Crystal; Space group; Case; experiment; Method; Remark; Result
CaBe2PAs; I4mm; -; -; HSE06; -; computed band-gap energy 1.28 eV
BaLaRh2Ge2; P4mm; -; -; PET-OMAD-S (machine-learned potential); without LO-TO splitting; ω_max(Γ) 230 cm^-1
KBiSSe; R3m; -; -; evGW0@r2SCAN; -; computed band-gap energy 2.19 eV
PbB2SnO6; R-3; +3% uniaxial strain along [0001], other dimensions held; -; r²SCAN; -; static k value 16.4
trigonal Rh3Ag2Sb; No. 164; -; -; PBEsol; -; minimum optical phonon frequency ω_min at the Γ point (imaginary modes negative) 81.79 cm^-1
Sc2MoB6; P6/mmm; -; -; PBEsol; -; cell volume per atom 9.2 Å³/atom
orthorhombic ordered Sn0.125Ge0.125Si0.75; No. 25; shear strain of +4.5% between the [010] and [001] directions; -; SevenNet-0 (machine-learned potential); without LO-TO splitting; ω_max(Γ) 423 cm^-1
hexagonal MoIr3; No. 194; under biaxial strain of +1.2% in the (11-20) plane; unstrained MoIr3 (P63/mmc): volume = 14.29 Å³/atom (diffraction); r²SCAN; -; cell volume per atom 14.6 Å³/atom
monoclinic Mg4ZnS2TeSe2; No. 8; -; -; r2SCAN+D4; doubtful: it includes the strain energy of another functional's geometry; energy of mixing ΔE_mix (reference states: Mg4ZnS2Se3 and Mg4ZnS2Te3, both in space group Imm2) 14.08 meV/atom
monoclinic CuHg2InSe4; No. 8; -; -; r²SCAN; -; minimum optical phonon frequency ω_min at the Γ point (imaginary modes negative) 20.78 cm^-1
tetragonal Ba3PtO4; No. 139; under biaxial strain of +1% in the (001) plane, other dimensions fixed; -; HSE06; without LO-TO splitting; ω_max(Γ) 614 cm^-1
rhombohedral Nb4Ru; No. 166; -; -; MS0; -; ΔEf -0.21 eV/atom